{"compound": "Al4GaNPAs3", "space_group": "Cm", "method": "PBEsol", "calculated band gap [eV]": 0.39}
{"compound": "Cs2MgPbCl6", "space_group": "Fm-3m, cubic", "method": "rSCAN", "calculated band gap [eV]": 4.27}
{"compound": "Li2ZnBr4", "space_group": "P-42m", "method": "DSH", "calculated band gap [eV]": 6.78}
{"compound": "ZrO2", "space_group": "C2/m, monoclinic", "method": "HSE06", "calculated band gap [eV]": 6.08, "experiment": "ZrO2 (monoclinic, P21/c): band gap 5.83 eV (direct)"}
{"compound": "InTe", "space_group": "C2/m", "system": "on the lattice of InSe", "method": "DD-r2SCANH+SOC", "calculated band gap [eV]": 1.04, "experiment": "unstrained InTe (I4/mcm): band gap 0.22 eV (polycrystal, optical absorption)"}
{"compound": "Ag2ZnIn", "space_group": "Fmmm, orthorhombic", "method": "HSE06", "calculated band gap [eV]": 0.00}
{"compound": "GaAlB2N4", "space_group": "Amm2, orthorhombic", "system": "+1.6% biaxial strain in the (001) plane, other dimensions held", "method": "HSE06", "calculated band gap [eV]": 4.39}
{"compound": "GeSb2S2Te2", "space_group": "R3m, rhombohedral", "system": "+3.6% shear strain between [11-20] and [0001]", "method": "rMGGAC", "remark": "doubtful: the gap is so narrow that the bands may be crossed or inverted", "calculated band gap [eV]": 0.13}
{"compound": "Pd3PtIn4", "space_group": "Pm, monoclinic", "method": "r2SCAN+SOC", "calculated band gap [eV]": 0.00}
{"compound": "wolframite-type ZnWO4", "system": "-1.2% uniaxial strain along [001]", "method": "GW (G₀W₀@HSE06)", "calculated band gap [eV]": 4.90}
{"compound": "SrLaAg2Sb2", "space_group": "P-3m1, trigonal", "system": "on the lattice of SrLaPd2Sb2", "method": "PBEsol", "calculated band gap [eV]": 0.00}
{"compound": "TiNbGaAl", "space_group": "Pmmm, orthorhombic", "system": "+2% biaxial strain in the (100) plane, other dimensions held", "method": "HSE06", "calculated band gap [eV]": 0.00}
{"compound": "SrMgAlNbO6", "space_group": "F-43m, cubic", "method": "evGW0@r2SCAN", "calculated band gap [eV]": 3.62}
{"compound": "CrGeN2", "space_group": "P63/mmc", "method": "HSE06", "calculated band gap [eV]": 0.00}
{"compound": "CaMgO2", "space_group": "P4/nmm", "method": "r²SCAN", "calculated band gap [eV]": 3.57}
{"compound": "W2Ge3", "space_group": "I4/mmm", "method": "LDA", "calculated band gap [eV]": 0.00}
{"compound": "VTi2SiC4", "space_group": "P3m1, trigonal", "system": "on the lattice of TaTi2SiC4", "method": "HSE06", "calculated band gap [eV]": 0.00}
{"compound": "CrB-type VB", "system": "-0.8% uniaxial strain along [010]", "method": "HISS", "calculated band gap [eV]": 0.00, "experiment": "unstrained VB (Cmcm): band gap 0 eV (metallic, no gap)"}
{"compound": "Sn2Ge3SeTe4", "space_group": "R3m", "system": "-2.4% biaxial strain in the (11-20) plane", "method": "revPBE0+SOC", "calculated band gap [eV]": 0.58}
{"compound": "PbSnTe2", "space_group": "R3m", "method": "LDA", "remark": "doubtful: the gap is so narrow that the bands may be crossed or inverted", "calculated band gap [eV]": 0.03}
{"compound": "BaYSe2F", "space_group": "P4/mmm", "method": "HSE06", "calculated band gap [eV]": 2.40}
{"compound": "GeHf3C3Sn", "space_group": "Amm2", "method": "LDA", "calculated band gap [eV]": 0.00}
{"compound": "Zn2SiO4-III", "space_group": "Pnma, orthorhombic", "system": "+3% shear strain between [001] and [010]", "method": "HSE06", "calculated band gap [eV]": 4.65, "experiment": "unstrained Zn2SiO4 (willemite, R-3): band gap 5.4 eV"}
{"compound": "K2PbSTe", "space_group": "P2_1/m, monoclinic", "method": "GW (G₀W₀@HSE06)", "calculated band gap [eV]": 2.25}
{"compound": "Cd4MgHgSe5Te", "space_group": "Cm, monoclinic", "method": "r²SCAN", "calculated band gap [eV]": 0.87}
{"compound": "BaCaSn", "space_group": "P-1, triclinic", "method": "HSE06", "calculated band gap [eV]": 0.00}
{"compound": "Lu2ZnIn", "space_group": "P4/mmm, tetragonal", "method": "HSE12s", "calculated band gap [eV]": 0.00}
{"compound": "NaLiCdTiO4", "space_group": "I-4, tetragonal", "system": "+3% biaxial strain in the (001) plane", "method": "M08-SO", "calculated band gap [eV]": 6.85}
{"compound": "Zn5NiO6", "space_group": "C2/m, monoclinic", "method": "PBEsol+DMFT", "calculated band gap [eV]": 2.88}
{"compound": "K2CdZrO4", "space_group": "I-4", "system": "on the lattice of K2CdTiO4", "method": "vdW-DF3-opt2", "calculated band gap [eV]": 2.74}
{"compound": "irarsite (IrAsS)", "space_group": "P2_13, cubic", "method": "HSE06", "calculated band gap [eV]": 2.61}
{"compound": "MoRu2Ag", "space_group": "P4/mmm, tetragonal", "method": "LDA", "calculated band gap [eV]": 0.00}